Zn4Sn3WP16O48 [P1] / r²SCAN / volume 13.7 Å³/atom
MgSc₂O [No. 166] / r2SCAN+rVV10 / volume 17.1 Å³/atom
AlCu₂BO₄ [No. 82] / r²SCAN / volume 9.4 Å³/atom
FeMn₂SbO₆ [No. 14] / r2SCAN+U / volume 10.8 Å³/atom
SnAc₂Te [No. 141] / r²SCAN / volume 39.5 Å³/atom
Sn₃Cr₄AsP₈O₃₂ [No. 8] / r2SCAN+U / volume 12.0 Å³/atom
Cu₄La [No. 119] / GGA-PBEsol / volume 16.1 Å³/atom [measured: volume = 16.92 Å³/atom (diffraction)]
Ta₂NaN₃ [No. 164] / r²SCAN / volume 11.5 Å³/atom
Ca₄SrO₅ [No. 12] / HSE06 / volume 14.5 Å³/atom
Zr3SnO8 [Cmmm] / r²SCAN / volume 12.7 Å³/atom
LaCoB [P4/nmm] / r2SCAN+rVV10 / volume 17.8 Å³/atom
TiAg₃NaTe₄ [No. 215] / r2SCAN+rVV10 / volume 31.0 Å³/atom